DFT results

SnCo2Pt5 [I4/mmm, no. 139] was studied in r²SCAN, where its crystal density equals 16.89 g/cm3, its average nearest-neighbor distance equals 2.660 Å, its a-axis lattice constant equals 3.925 Å, its cell parameter along the c axis equals 15.47 Å and its average distance from the Pt site to its 12 nearest neighbors equals 2.780 Å.
GaMn2Ta [Fm-3m, no. 225] was studied in r²SCAN+rVV10, where its ΔHf equals -0.20 eV atom⁻¹.
Within GGA-PBEsol, PtCo6Ni [P-6m2, no. 187] is found to have a net spin moment of 1.36 μB per atom.
Within r²SCAN, Ir2GeB2 [I4/mmm] is found to have a mean atomic volume of 11.7 Å3/atom.
rock-salt ZnO [Fm-3m] (-1% uniaxial strain along [111]) was studied in GGA-PBEsol (remark: doubtful), where its directional harmonic mean hole mass ⟨1/mh*⟩⁻¹ equals 0.760 m_0. Experimentally, unstrained ZnO (P63mc) has a hole mass of 0.59 m_e (overall value).
Within DFT-LDA, AgPAsN [C2, no. 5] is found to have an average DOS within approximately ±0.4 eV of the Fermi level of 0.063 states/eV per atom.
Within GGA-PBEsol, HgSe [P3_221, no. 154] is found to have a theoretical direct band gap of 0.623 eV. As measured, HgSe (F-43m) has a band gap of 0.0 eV (zero-gap material).
AlS2 [P-1, no. 2] was studied in r²SCAN+D3(BJ), where its Hill-averaged shear modulus GH equals 14.70 GPa, its E_VRH equals 36.50 GPa and its Poisson's ratio (Voigt–Reuss–Hill average) equals 0.242.
Within vdW-DF3-opt1, Au2CuAg2 [I4mm, no. 107] (in the Ag2CuIn2 lattice) is found to have a theoretical electronic band gap of 0.00 eV.
Ag3PS4 [Pmn21] (+4.5% shear strain between [001] and [010]) was studied in r²SCAN, where its theoretical electronic band gap equals 1.56 eV. As measured, unstrained Ag3PS4 (Pmn21) has a band gap of 2.43 eV (powder, diffuse reflectance).
C8H8O2Te2 [P-1] (at 3 GPa) was studied in optB88-vdW, where its average DOS within approximately ±0.4 eV of the Fermi level equals 0.091 states/eV per atom.
HfTi2CrN4 [R3m, no. 160] (at a pressure of 6 GPa) was studied in OFR2, where its net spin moment equals 0.26 μB per atom.
Al2Ga2P3Sb [R3m, no. 160] was studied in GGA-PBEsol (remark: without LO-TO splitting), where its highest Γ-point phonon frequency equals 434 cm^-1.
PtK2C6N6 [P-31m, no. 162] was studied in HSE, where its theoretical electronic band gap equals 7.30 eV.
Within DFT-LDA, α-WB [I4_1/amd, no. 141] is found to have an average DOS within approximately ±0.2 eV of the Fermi level of 0.300 states/eV per atom.
AlMn2Si [I4/mmm, no. 139] (antiferromagnetic order between adjacent (100) planes) was studied in r²SCAN, where its mean atomic volume equals 13.0 Å3/atom.
MoZrHf2N2 [Amm2, no. 38] was studied in r²SCAN, where its average DOS within approximately ±0.2 eV of the Fermi level equals 0.444 states/eV per atom.
Within vdW-DF-C09, VTiRb4F10 [C2/m, no. 12] is found to have a net spin moment of 0.19 μB per atom.
PtSSe [P63mc] (on the lattice of HfSSe) was studied in r²SCAN+rVV10, where its conduction-band effective mass equals 0.34 m_0.
Ag2MgTeSe4 [Imma, no. 74] (Imma ordering, 46% unlike pairs) was studied in GGA-PBEsol, where its ΔHf equals -0.32 eV atom⁻¹.
Within HSE, CaHfSe3 [Amm2] is found to have a mean atomic volume of 28.4 Å3/atom.
Al6CuRu2 [C2/m, no. 12] (at a pressure of 5 GPa) was studied in r²SCAN, where its longest Ru bond length in the first coordination shell equals 3.158 Å and its dilatation ΔV/V equals -2.930 %.
Al2PAs [P-4m2, no. 115] was studied in GFN1-xTB (tight binding), where its energy relative to the ordered I-42d structure equals 2.662 meV atom⁻¹.
Within HSE, CrW2TiN4 [P3m1, no. 156] (P3m1 ordering, 4% unlike pairs) is found to have a theoretical electronic band gap of 0.00 eV.
Li2FeO4 [Cmcm] was studied in PET-OMat-S (machine-learned potential) (remark: not the ground state), where its lowest optical phonon frequency at Γ (imaginary shown as negative) equals 88.74 cm^-1.
MgHg2SeTe2 [Immm] (on the lattice of MgCd2SeTe2) was studied in GGA-PBEsol, where its average DOS within approximately ±0.2 eV of the Fermi level equals 0.439 states/eV per atom.
Within GGA-PBEsol, TaSr2NO3 [Immm, no. 71] (remark: doubtful) is found to have a conduction-band effective mass of 0.24 m_0.
Within HSE, NiRbCsI5 [Imm2, no. 44] is found to have a crystal density of 4.114 g/cm3, an average nearest-neighbor distance of 2.957 Å, an a-axis lattice constant of 8.329 Å, a b-axis length of 8.408 Å, a cell parameter along the c axis of 10.51 Å and an average distance from the I site to the atoms in its nearest-neighbour shell of 2.625 Å.
Within GGA-PBEsol, AuAg3S2 [R32, no. 155] is found to have a bulk modulus B of 56 GPa.
Within r²SCAN, GaNiTi4N2 [P-6m2, no. 187] (-1.5% [1-100] uniaxial strain, lateral dimensions fixed) is found to have an average DOS within approximately ±0.2 eV of the Fermi level of 0.659 states/eV per atom, a strain energy Es of 2.753 meV atom⁻¹ and a σ_uniaxial (tensile > 0) of -4.760 GPa.
Sn3S5Se [P3m1, no. 156] was studied in HSE06+D3(BJ) (remark: doubtful: it includes the strain energy of another functional's geometry), where its ΔHf equals -0.25 eV atom⁻¹.
PtS2Cl6 [P-1, no. 2] (at a pressure of 4 GPa) was studied in r²SCAN+D3(BJ), where its conduction-band effective mass equals 0.66 m_0.